Simulation summary

rev-vdW-DF2 gives CuInSn2 [P-3m1] (in the unit cell of AuInSn2) an average DOS within approximately ±0.2 eV of the Fermi level of 0.381 states/eV per atom and a mean magnitude of the group velocity on the Fermi surface of 8.860 10⁵ m/s. PBEsol gives OsSbSe [P21/c] a cell volume per atom of 20 Å³ per atom. PET-MAD-S 1.6+D3(BJ) (machine-learned potential) gives alpha-magnesium chloride [R-3m] a ΔE vs. 1T structure of -2.12 meV/atom. HSE06@PBE gives ordered W0.25Mo0.75S2 [Pmm2] (+1.2% isotropic strain within the (010) plane) a computed energy gap of 1.2 eV. PBEsol predicts that cubic perovskite lithium barium fluoride (sheared by +4.5% between the [110] and [001] axes) (remark: without LO-TO splitting) has a highest-frequency Γ mode without LO–TO splitting of 404 cm-1. PET-OMat-S+D3(BJ) (machine-learned potential) gives SrMgSe2 [R-3m] a lowest zone-centre optic mode frequency (negative when imaginary) of 118.9 cm-1. PBEsol gives Co6NiPt [P-6m2] a magnetization M of 1.4 μ_B/atom. PET-OMAD-S (machine-learned potential) gives delafossite CuTaN2 [R-3m] (-2% uniaxial strain along [1-100]) an energy relative to the unstrained structure of 3.888 meV/atom and a stress along the uniaxial loading direction (positive for tension) of -5.370 GPa. PBEsol predicts that C5Hf4V [R-3m] (in the unit cell of Ta4VC5) has an average DOS within approximately ±0.2 eV of the Fermi level of 0.275 states/eV per atom. EAM (force field) predicts that Cu9Ni [P-6m2] (uniaxial strain ∥ [11-20]: +1%) has an energy relative to the unstrained structure of 0.459 meV/atom and a stress along the uniaxial loading direction (positive for tension) of 1.206 GPa. PBEsol gives C5Ta3VW [Imm2] a formation energy from the elements of -0.4 eV per atom. PBEsol predicts that GaIn2Sb3 [P3m1] has a unit-cell edge length a of 4.516 angstrom, a c lattice constant of 11.08 angstrom, a mass density of 5.637 g/cm³, an avg. NN distance r_NN of 2.735 angstrom, a minimum first-shell distance around In of 2.792 angstrom and a maximum distance from In to its first-shell neighbors of 2.823 angstrom. PBEsol gives K6Si2O7 [P21/c] (+1.6% uniaxial strain along [010]) (remark: doubtful) a hole eff. mass (directional harmonic avg.) of 7.717 m_0. PBEsol predicts that ordered HgSe0.5Te0.5 [P3m1] (uniaxial strain ∥ [11-20]: -1.2%) has a cell volume per atom of 32 Å³ per atom. LDA gives CdPbS2 [P3m1] a m_e* of 0.37 m_0. r2SCAN+rVV10 predicts that YRe2SiC [Cmcm] has an average DOS within approximately ±0.2 eV of the Fermi level of 0.423 states/eV per atom. PET-MAD-S 1.6 (machine-learned potential) gives a two-dimensional structure of MgS2Sn an in-plane ⟨Y_2D⟩ of 36.48 N/m. When Co2Si (Pnma) is measured, the volume is 10.89 Å³/atom (diffraction). SevenNet-0 (machine-learned potential) gives Co2Si [P63/mmc] a cell volume per atom of 11 Å³ per atom. PBE predicts that ordered ScGa0.5Al0.5O3 [P-6m2] (-2% isotropic strain within the (0001) plane) has a computed energy gap of 3.5 eV. PBEsol predicts that CuSn4 [Ccce] (+3% isotropic strain within the (010) plane) has a computed energy gap of 0.0 eV. PBE gives AlNZr3 [Cmcm] an average DOS within approximately ±0.2 eV of the Fermi level of 0.603 states/eV per atom. As measured, ZrC (Fm-3m) has a formation enthalpy of -197 kJ/mol (cubic). rSCAN predicts that rocksalt zirconium carbide has a formation energy from the elements of -1.1 eV per atom. r2SCAN gives Nb2CAl MAX phase [P63/mmc] a cell volume per atom of 15 Å³ per atom. PBE+D3(BJ) predicts that ordered MgGe0.5Si0.5O3 [Cc] has a computed E_g^dir of 3.755 eV.